Computed values

MnVO3 [#148], keeping the MnNiO3 lattice | SevenNet-0 (machine-learned potential) | bulk modulus B0 266 GPa
W2MoN3 [#155], R32 site ordering, fraction of unlike pairs = 42% | MACE-MPA-0 (machine-learned potential) | ΔEf -0.3 eV atom⁻¹
spinel MgSc2S4, I-42d before relaxation | DFT (PBEsol) | theoretical band-gap energy 1.5 eV [experiment: band gap = 3.0 eV (powder, 300 K, optical)]
ZrNb2N3 [Immm], -2.4% biaxial strain in the (100) plane | DFT (r2SCAN) | density of states within about 0.2 eV of the Fermi energy 0.379 states/eV per atom
Fe2PtCo [#47] | DFT (PBEsol) | net magnetic moment μ 1.8 μB/atom
A15 V3Al | DFT (PBEsol) | min. optical phonon freq. at Γ (imag. as negative) 40.17 cm^-1
rock-salt NiO, biaxially strained by -1% in the (110) plane | MACE-MPA-0 (machine-learned potential) | atomic volume 9 Å³ per atom [experiment: unstrained NiO (Fm-3m): volume = 9.11 Å³/atom (diffraction)]
P2O3, 2D sheet | PBEsol+D3(BJ) (remark: doubtful: it includes the strain energy of another functional's geometry) | ΔEf -1.5 eV atom⁻¹
CoSi2 [#139] | MACE-MPA-0 (machine-learned potential) | atomic volume 12 Å³ per atom [experiment: CoSi2 (Fm-3m): volume = 12.87 Å³/atom (diffraction)]
Ge3Sn3N8 [#174] | SevenNet-0 (machine-learned potential) (remark: without LO-TO splitting) | top zone-centre optical mode 780 cm^-1
HfZr3S8 [#21] | DFT-LDA | atomic volume 22 Å³ per atom
4H-SnS2 [#186] | PBE+D3 | Voigt–Reuss–Hill shear modulus 22.73 GPa | Young's modulus (Voigt–Reuss–Hill average) 56.35 GPa | energy relative to the Fd-3m phase -6.08 meV per atom
CrMoN2 [#164] | DFT (PBE) | density of states within about 0.2 eV of the Fermi energy 0.655 states/eV per atom | mean magnitude of the group velocity on the Fermi surface 4.519 10⁵ m/s
sylvanite AuAgTe4, biaxially strained by -3% in the (100) plane | DFT (PBEsol) | direction-averaged in-plane stress σip (positive for tension) -2.038 GPa
NbMo [#65], strained +3.6% in shear between [010] and [001] | DFT (PBE) | average nearest-neighbor distance ⟨dNN⟩ 2.781 Å | minimum first-shell distance around Nb 2.781 Å | maximum distance from Nb to its first-shell neighbors 2.811 Å
TaTiS2Se2 [#12], biaxially strained by +0.75% in the (100) plane | PBE+D3(BJ) | maximum distance from Ta to its first-shell neighbors 2.577 Å | relative change in the (100) interplanar spacing -0.301 %
LiCdAuSn [#216] | DFT (PBEsol) (remark: doubtful) | mean magnitude of the group velocity on the Fermi surface 10.19 10⁵ m/s
SnGe3Si8 [#156], biaxially strained by +2.4% in the (0001) plane | MACE-MPA-0 (machine-learned potential) | atomic volume 23 Å³ per atom
Zn2TiSnO6 [#12] | PBE0 | theoretical smallest direct gap 4.618 eV
YF3 [#221] | PET-OMAD-S (machine-learned potential) | Voigt–Reuss–Hill shear modulus 29.16 GPa | Young's modulus (Voigt–Reuss–Hill average) 77.46 GPa | elastic modulus C11 201.9 GPa | elastic modulus C12 11.94 GPa | elastic modulus C44 9.39 GPa | Hill-averaged Poisson ratio 0.329
Pb2SnTiO6 [Fm-3m], at 3 GPa | MACE-MPA-0 (machine-learned potential) | atomic volume 13 Å³ per atom
InGaP2 [P3m1], +0.8% biaxial strain in the (0001) plane | DFT (PBE) (remark: without LO-TO splitting) | top zone-centre optical mode 336 cm^-1 [experiment: unstrained InGaP2 (alloy, F-43m): highest zone-centre phonon = 372 cm⁻¹ (infrared transmission)]
Ga6P5As [#156], biaxially strained by +1% in the (0001) plane | DFT (PBE) | relative change in the (0001) interplanar spacing -0.341 %
Pt3Pd3Sb2 [#119] | MACE-MPA-0 (machine-learned potential) | elastic modulus C44 41.14 GPa
CaCdBr4 [#10] | PET-OMat-S+D3(BJ) (machine-learned potential) | atomic volume 31 Å³ per atom
PI3 [#148], 2 GPa | r2SCAN+D3(BJ) | atomic volume 34 Å³ per atom
RbHS [P21/m] | DFT (PBEsol) | density 2.584 g/cm³ | average nearest-neighbor distance ⟨dNN⟩ 1.910 Å | unit cell dimension a 4.546 Å | b-axis length 5.039 Å | unit-cell edge length c 6.805 Å | lattice parameter β (conventional cell) 102.2 deg
GaAs, +1% [111] uniaxial strain | HSE06@PBE | theoretical smallest direct gap 1.171 eV [experiment: unstrained GaAs (cubic, F-43m): band gap = 1.42 eV (direct)]
VPt2Se6, 2D sheet | DFT (PBEsol) | net magnetic moment μ 0.1 μB/atom
TiZr2Al [#166] | revPBE | density of states within about 0.4 eV of the Fermi energy 0.973 states/eV per atom | largest atomic spin magnetic moment 0.971 Bohr magnetons
In3GaN4 [#6], biaxially strained by +2% in the (001) plane | DFT (r2SCAN) | atomic volume 15 Å³ per atom
Mo3ReS7Te [Cm], +0.75% biaxial strain in the (100) plane | PBE+D3(BJ) | atomic volume 18 Å³ per atom